Simulation summary

[HSE06@PBE] MgCdZn2O4 (Cm), +2% biaxial strain in the (001) plane: computed energy band gap = 2.27 eV
[HSE06] ordered In0.875Al0.125As (P-42m): computed energy band gap = 0.66 eV
[PBE] Ti5V2C2N5 (R3m), +3% biaxial strain in the (0001) plane, other dimensions held: density of electronic states g(E) within roughly 0.4 eV on either side of the Fermi level = 0.500 states/eV per atom, E_strained − E_unstrained = 32.73 meV/atom, average in-plane stress (tensile positive) = 17.52 GPa
[PBEsol] ordered In0.8Al0.2P (Imm2), at a pressure of 4 GPa: V/N = 23.4 A^3/atom
[r2SCAN] CuGaHfTiO6 (R3) (remark: doubtful): effective mass of electrons = 4.14 m0
[PBE] Cr2PI (Pmn21), -1% uniaxial strain along [001]: density of electronic states g(E) within roughly 0.2 eV on either side of the Fermi level = 0.676 states/eV per atom, largest on-site spin moment = 3.082 Bohr magnetons, E_strained − E_unstrained = 0.381 meV/atom, σ (uniaxial, tension positive) = -0.599 GPa
[PBE] H1 In1 O2 (Pmn21) (remark: doubtful): directionally averaged hole effective mass (harmonic mean) = 0.996 m0
[MACE-MPA-0 (machine-learned potential)] La1 Ru3 Si2 (P6/mmm) (remark: without LO-TO splitting): ω_max(Γ) = 377 cm^-1
[PET-OMAD-S+D3(BJ) (machine-learned potential)] I3 Rb1 Sr1 (Pnma) (remark: doubtful: it relaxed to a cell whose proportions differ from the given one's by over 8%): bulk modulus K = 16 GPa
[HSEsol] Br1 I1 Ni1, atomically thin sheet: largest on-site spin moment = 1.490 Bohr magnetons
[PET-OMat-S+D3(BJ) (machine-learned potential)] Al1 As2 In2 Sb1 (P3m1), -0.8% equibiaxial strain in (0001): lowest optical phonon frequency at Γ (imaginary shown as negative) = 29.70 cm^-1
[PBE] TiCu (P-6m2) (remark: doubtful: it includes the strain energy of another functional's geometry): E_f = 0.12 eV per atom [measured: TiCu (P4/nmm): formation enthalpy -19.2 kJ/mol, or -0.0995 eV/atom (powder, high-temperature calorimetry)]
[r2SCAN] HgCdSeTe (R3m) (remark: doubtful: it includes the strain energy of another functional's geometry): E_f = -0.25 eV per atom
[PBEsol] C1 Li6 Se1 (P-6m2), at a pressure of 9 GPa: density of electronic states g(E) within roughly 0.2 eV on either side of the Fermi level = 0.107 states/eV per atom
[PET-OMAD-S (machine-learned potential)] In4AlPAs4 (Cm), -2% biaxial strain in the (010) plane: V/N = 25.8 A^3/atom
[PET-OMat-S (machine-learned potential)] Si8 Ta1 W2 Zr1 (C222): V/N = 14.6 A^3/atom